Computed values

* tetragonal calcium squarate (CaC4O4) [I41/amd], -1.6% uniaxial strain along [100]: HSE06 lattice constant c 10.28 Å, density 2.074 g/cm³, mean distance to the nearest neighbour 1.360 Å, shortest distance from C to its first shell of neighbours 1.203 Å, longest distance from C to its first shell of neighbours 1.254 Å, mean transverse strain 0.230 % [lab value: unstrained CaC4O4 (SrADC type, tetragonal, I41/amd): a = 6.878, c = 10.201 Å (300 K, X-ray diffraction)]
* PoSe2 [R-3m], +2% uniaxial strain along [1-100]: r²SCAN+rVV10 lattice constant c 37.05 Å, density 6.830 g/cm³, mean distance to the nearest neighbour 2.889 Å, shortest distance from Se to its first shell of neighbours 2.888 Å, longest distance from Se to its first shell of neighbours 2.899 Å, mean transverse strain -0.579 %
* tetragonal ScNbRuIn [P4mm], +1.6% uniaxial strain along [100]: r2SCAN lattice constant c 7.804 Å, density 7.802 g/cm³, mean distance to the nearest neighbour 2.809 Å, shortest distance from Nb to its first shell of neighbours 2.690 Å, longest distance from Nb to its first shell of neighbours 2.690 Å, mean transverse strain -0.463 %
* trigonal Pt5SSe8Te [P3m1], +1% biaxial strain in the (0001) plane: r²SCAN+D3(BJ) (remark: doubtful) lattice constant c 25.41 Å
* tetragonal Ni6CuAgIn4 [I4/mmm]: r2SCAN (remark: doubtful: two programs disagree under PBEsol) lattice constant c 17.30 Å
* rhombohedral Pt2HgSn4 [R-3m]: r2SCAN (remark: doubtful: two programs disagree under PBEsol) lattice constant c 27.81 Å
* tetragonal CdRuNi2C [P4/mmm], +4.5% uniaxial strain along [100]: r2SCAN lattice constant c 3.947 Å, density 9.297 g/cm³, mean distance to the nearest neighbour 2.114 Å, shortest distance from Cd to its first shell of neighbours 2.746 Å, longest distance from Cd to its first shell of neighbours 2.832 Å, mean transverse strain -1.182 %
* V2WO8 [Cmm2]: r2SCAN (remark: doubtful: two programs disagree under PBEsol) lattice constant c 3.972 Å, shortest distance from V to its first shell of neighbours 1.602 Å
* tetragonal Cu2Al5 [I4/mmm], -1.5% biaxial strain in the (100) plane: r2SCAN lattice constant c 25.64 Å, density 4.351 g/cm³, mean distance to the nearest neighbour 2.622 Å, shortest distance from Cu to its first shell of neighbours 2.526 Å, longest distance from Cu to its first shell of neighbours 2.842 Å, strain normal to the (100) plane 1.990 %
* hexagonal RbZrBr3 [P63/mmc]: PBEsol (remark: doubtful: the cells may be in different spin or electronic states, so their differences needn't come from the stated change) lattice constant c 5.740 Å
* tetragonal iron diindium tetrasulfide (FeIn2S4) [I-4], -1.5% biaxial strain in the (110) plane: r2SCAN lattice constant c 10.83 Å, density 4.105 g/cm³, mean distance to the nearest neighbour 2.369 Å, shortest distance from Fe to its first shell of neighbours 2.325 Å, longest distance from Fe to its first shell of neighbours 2.332 Å, strain normal to the (110) plane 0.830 % [lab value: unstrained FeIn2S4 (indite, Fd-3m): density = 4.67 g/cm³ (calculated from X-ray cell)]
* rhombohedral IrBO3 [R-3c]: PBEsol (remark: doubtful) lattice constant c 14.40 Å
* Co2TaSi2 [I4/mmm], +1.2% biaxial strain in the (100) plane: r2SCAN lattice constant c 9.781 Å, density 9.334 g/cm³, mean distance to the nearest neighbour 2.322 Å, shortest distance from Ta to its first shell of neighbours 2.793 Å, longest distance from Ta to its first shell of neighbours 3.060 Å, strain normal to the (100) plane -1.024 %
* rhombohedral corrosive sublimate (HgCl2) [R-3m]: rev-vdW-DF2 (remark: doubtful) lattice constant c 17.35 Å
* BaAg2 [P6/mmm]: PBEsol (remark: doubtful) lattice constant c 4.247 Å
* tetragonal Ti3Pt4Bi4 [I-42m], -1% biaxial strain in the (100) plane: HSE06 lattice constant c 12.23 Å, density 11.90 g/cm³, mean distance to the nearest neighbour 2.655 Å, shortest distance from Pt to its first shell of neighbours 2.588 Å, longest distance from Pt to its first shell of neighbours 2.767 Å, strain normal to the (100) plane 1.234 %
* tetragonal NiAu8 [I4/mmm], +2% uniaxial strain along [100]: r2SCAN lattice constant c 3.959 Å, density 17.88 g/cm³, mean distance to the nearest neighbour 2.815 Å, shortest distance from Au to its first shell of neighbours 2.794 Å, longest distance from Au to its first shell of neighbours 3.046 Å, mean transverse strain -0.857 %
* tetragonal cobalt distannide (CoSn2) [I4/mcm], +0.8% biaxial strain in the (100) plane: r2SCAN lattice constant c 5.475 Å, density 8.983 g/cm³, mean distance to the nearest neighbour 2.716 Å, shortest distance from Co to its first shell of neighbours 2.716 Å, longest distance from Co to its first shell of neighbours 2.738 Å, strain normal to the (100) plane -0.420 % [lab value: unstrained CoSn2 (CuAl2 type, I4/mcm): a = 6.36, c = 5.45 Å (X-ray diffraction)]
* tetragonal Nb8Ru [I4/mmm], +0.5% uniaxial strain along [100]: r2SCAN lattice constant c 3.260 Å, density 8.953 g/cm³, mean distance to the nearest neighbour 2.795 Å, shortest distance from Nb to its first shell of neighbours 2.782 Å, longest distance from Nb to its first shell of neighbours 3.319 Å, mean transverse strain -0.171 %
* tetragonal CoCuAl [I4mm], +0.75% uniaxial strain along [100]: r2SCAN lattice constant c 8.568 Å, density 7.142 g/cm³, mean distance to the nearest neighbour 2.434 Å, shortest distance from Cu to its first shell of neighbours 2.486 Å, longest distance from Cu to its first shell of neighbours 2.860 Å
* rhombohedral Ta6Al7 [R-3m], -3% uniaxial strain along [11-20]: r2SCAN lattice constant c 27.83 Å, density 10.30 g/cm³, mean distance to the nearest neighbour 2.615 Å, shortest distance from Al to its first shell of neighbours 2.457 Å, longest distance from Al to its first shell of neighbours 3.061 Å, mean transverse strain 0.728 %
* stannite copper cadmium germanium selenide, -4.5% biaxial strain in the (100) plane: HSE06 lattice constant c 10.66 Å, density 5.792 g/cm³, mean distance to the nearest neighbour 2.413 Å, shortest distance from Cd to its first shell of neighbours 2.657 Å, longest distance from Cd to its first shell of neighbours 2.657 Å, strain normal to the (100) plane 5.361 % [lab value: unstrained Cu2CdGeSe4 (stannite, I-42m): c = 10.988 Å (300 K), density = 5.707 g/cm³ (300 K, X-ray)]
* tetragonal Mn6GaGe [P4/mmm], -1% biaxial strain in the (100) plane: r2SCAN lattice constant c 7.337 Å, density 7.437 g/cm³, mean distance to the nearest neighbour 2.622 Å, shortest distance from Ge to its first shell of neighbours 2.618 Å, longest distance from Ge to its first shell of neighbours 2.680 Å, strain normal to the (100) plane 0.886 %
* tetragonal Pt5Ag [P4/mmm], +1.6% biaxial strain in the (100) plane: r2SCAN lattice constant c 12.28 Å, density 18.91 g/cm³, mean distance to the nearest neighbour 2.741 Å, shortest distance from Pt to its first shell of neighbours 2.741 Å, longest distance from Pt to its first shell of neighbours 2.922 Å, strain normal to the (100) plane -1.414 %
* Pt3HgIn2 [P4/mmm]: PBEsol (remark: doubtful) lattice constant c 11.18 Å
* trigonal Nb3S4Se2 [P3m1]: r²SCAN+D3(BJ) (remark: doubtful) lattice constant c 19.05 Å
* tetragonal BaMn2As2O [P4/mmm], spins parallel: PBEsol (remark: doubtful) lattice constant c 6.486 Å
* tetragonal CoIn3 [P42/mnm], +1.6% biaxial strain in the (100) plane: r2SCAN lattice constant c 7.192 Å, density 7.992 g/cm³, mean distance to the nearest neighbour 2.604 Å, shortest distance from In to its first shell of neighbours 2.574 Å, longest distance from In to its first shell of neighbours 2.761 Å, strain normal to the (100) plane -1.111 % [lab value: unstrained CoIn3 (P42/mnm): a = 6.828, c = 7.091 Å (single crystal, single-crystal XRD)]
* trigonal Ti9Al3C2N [P-3m1], -2.4% biaxial strain in the (10-10) plane: r2SCAN lattice constant c 7.020 Å, density 4.369 g/cm³, mean distance to the nearest neighbour 2.213 Å, shortest distance from N to its first shell of neighbours 2.030 Å, longest distance from N to its first shell of neighbours 2.079 Å, strain normal to the (10-10) plane 2.147 %
* tetragonal HgPbSe [P4/nmm]: PBEsol (remark: doubtful) lattice constant c 9.002 Å
* tetragonal Mn3Rh [P-4m2]: PBEsol (remark: doubtful) lattice constant c 3.644 Å
* Pb2HgO2Cl2 [C2/m]: r²SCAN+rVV10 (remark: doubtful: two programs disagree under rev-vdW-DF2) lattice constant c 7.829 Å, shortest distance from Hg to its first shell of neighbours 2.053 Å, longest distance from Hg to its first shell of neighbours 2.053 Å